Computed values

NiAs-type PtPb(101̄0) slab, 7.5 Å thick by DFT-PBEsol => avg. NN distance rNN 2.749 angstrom, film thickness (nucleus to nucleus) 5.877 angstrom, minimum interatomic distance 2.719 angstrom
ordered In₀.₇₅Ga₀.₂₅N(010) slab (Cm), 6.9 Å thick by PET-OMat-S (machine-learned potential) => surface energy σ 1.2 J/m²
Ti₄CN₃ (Pmmm) by LAK => DOS within ~0.4 eV of EF 0.340 states/eV per atom
AlAs(110) slab, 4.1 Å thick by PBEsol+D3(BJ)-ATM => IP 5.6 eV; vs experiment: AlAs (F-43m): ionisation energy 6 eV
W₂MoS₃Se₃ (Cm), freestanding sheet, thickness 1 layer by DFT (LDA) (remark: doubtful) => IP 5.9 eV
HfSeTe (P3m1), freestanding sheet, thickness 1 layer by PBE+D3(BJ) => formation enthalpy -1.0 eV per atom
Ag2Cu, (0001) film, about 13 Å thick ({111} on the underlying cubic axes), with Cd for the outermost Ag by WC => DOS within ~0.2 eV of EF 0.301 states/eV per atom
Ga₅AlAs₆ (R3), S atom occupying an As lattice site (site 3 of 4), 1 out of 12 by PBEsol+D3 (remark: doubtful: it includes the strain energy of another functional's geometry) => substitution energy 0.0 eV
Lu4Al3GaO12 (R3) by DFT-PBE => formation enthalpy -3.1 eV per atom
WSSe (R3m) by HSE06@PBE => theoretical band gap 1.2 eV; vs experiment: WSSe (R3m): optical gap 1.77 eV (film, 1 layer, 295 K, micro-photoluminescence peak)
CsI₃ (Pnma), Se atom occupying an I lattice site (4-fold site), 1 out of 24 by DFT-PBE => M_tot per cell 1 Bohr magnetons, largest local magnetic moment (spin contribution) 0.151 Bohr magnetons
TiMoN2 (P-6m2) by PET-OMAD-S (machine-learned potential) => formation enthalpy -1.2 eV per atom
SiH (P3̄m1), freestanding sheet, 2-layer stack by PBE0@PBE (remark: doubtful: differences from other cells or methods may come from unequal k-meshes, smearings or other settings) => theoretical lowest direct band-gap energy E_dir 3.727 eV
Os (P6₃/mmc) by DFT-PBEsol => volume 14 A^3/atom; vs experiment: volume 13.99 Å³/atom (diffraction)
NbAs₂(100) slab (C2/m), 8.1 Å thick by DFT (LDA) => surface energy σ 1.7 J/m²
Ag₂CuSn(010) slab (P2₁/m), 4.5 Å thick by DFT-PBEsol => surface energy σ 0.9 J/m²